AgMgHBr2 [Pmmm] by DFT-LDA (remark: without LO-TO splitting) => highest-frequency Γ mode without LO–TO splitting 1724 1/cm
orthorhombic Ta3N5, -2% biaxial strain in the (001) plane by GGA-PBEsol => unit-cell edge length a 3.806 Å, b lattice parameter 10.02 Å, unit-cell parameter c 10.41 Å, mass per unit volume 10.25 g/cc, average nearest-neighbor distance 1.972 Å, minimum first-shell coordination distance d_min of N 1.931 Å [experimental value: Ta3N5 (Cmcm): a = 3.893, b = 10.264, c = 10.264 Å (diffraction, on the paper's own axes); unstrained Ta3N5 (Cmcm): density 9.85 g/cm³]
ScLuAl2O6 [P-3m1], at 5 GPa by SCAN => theoretical E_g (direct) 5.170 eV
Pd2GeSi [Pmn21], +0.75% uniaxial strain along [001] by r²SCAN => density of states N(E) averaged over approximately E_F ± 0.2 eV 0.242 states/eV per atom
Rb3LiGe4 [Pnma] by PET-OMat-S+D3(BJ) (machine-learned potential) => V/N 31.2 Å³ per atom
AuGaAl [R-3m] by LAK => density of states N(E) averaged over approximately E_F ± 0.2 eV 0.270 states/eV per atom
Ru2FeV [Fm-3m], on the lattice of Ru2FeSn by DFT-LDA => total magnetic moment per atom 1.09 μB/atom
hieratite (K2SiF6), -0.8% uniaxial strain along [001] by r2SCAN+D3(BJ) => theoretical E_g (direct) 8.159 eV [experimental value: unstrained K2SiF6 (Fm-3m): optical gap 9.6 eV (powder, 7.3 K, exciton peak in synchrotron VUV luminescence excitation spectrum)]
hcp Sc [P63/mmc], +2.25% biaxial strain in the (10-10) plane, other dimensions held by r²SCAN => lowest q = 0 optical phonon frequency ν_opt (minus sign if imaginary) 122.9 1/cm
K2TaNbO6 [R3m], at 4 GPa by r²SCAN => V/N 12.5 Å³ per atom
SnZrS4 [P-3m1] by DFT-LDA => V/N 21.2 Å³ per atom
SnGeO4 [P321], on the lattice of SnSiO4 by r²SCAN => m_e* 0.44 m_0
infinite-layer SrCuO2 [P4/mmm] by MACE-MPA-0 (machine-learned potential) => G_Hill 62.46 GPa, E_Hill 157.4 GPa, C11 235.8 GPa, C12 108.2 GPa, C13 41.24 GPa, C33 167.0 GPa
Al4SeS3 [Pm] by r²SCAN (remark: without LO-TO splitting) => highest-frequency Γ mode without LO–TO splitting 492 1/cm
TlAu3S2 [C2/m] by GGA-PBE => mass per unit volume 8.752 g/cc, average nearest-neighbor distance 2.481 Å, unit-cell edge length a 18.19 Å, b lattice parameter 4.498 Å, unit-cell parameter c 8.340 Å, β (conventional cell) 107.1 degrees
Mg8S4Se3Te [P3m1] by r²SCAN => mass per unit volume 2.836 g/cc, average nearest-neighbor distance 2.501 Å, unit-cell edge length a 4.142 Å, unit-cell parameter c 27.08 Å, mean Mg-site bond distance (CN = 4) 2.541 Å
BrF3 [Cmc21] by PBE+D3 => hole conductivity effective mass (directional harmonic mean) 2.090 m_0
Ga3Se2S [Cm] by PET-OMAD-S+D3(BJ) (machine-learned potential) (remark: without LO-TO splitting) => highest-frequency Γ mode without LO–TO splitting 338 1/cm
Zr4Al2CN [P-3m1] by GGA-PBEsol => lowest q = 0 optical phonon frequency ν_opt (minus sign if imaginary) 72.70 1/cm
Ta6GeSi [Pm-3], -1% biaxial strain in the (110) plane by SevenNet-0 (machine-learned potential) => V/N 16.9 Å³ per atom
HfSi2O6 [C2] by PBE0 => theoretical E_g (direct) 7.714 eV
Sn2SSe3 [C2/m], +1% biaxial strain in the (100) plane by PBE+D3(BJ) (remark: doubtful) => m_e* 0.27 m_0
Ga2CS [P3m1] by PET-OMAD-S (machine-learned potential) => B_0 90 GPa
Hf2Se3S, 2D sheet, +1.6% uniaxial strain along a shortest lattice vector, other dimensions held by PBE0@PBE => valence band maximum below the vacuum level 6.43 eV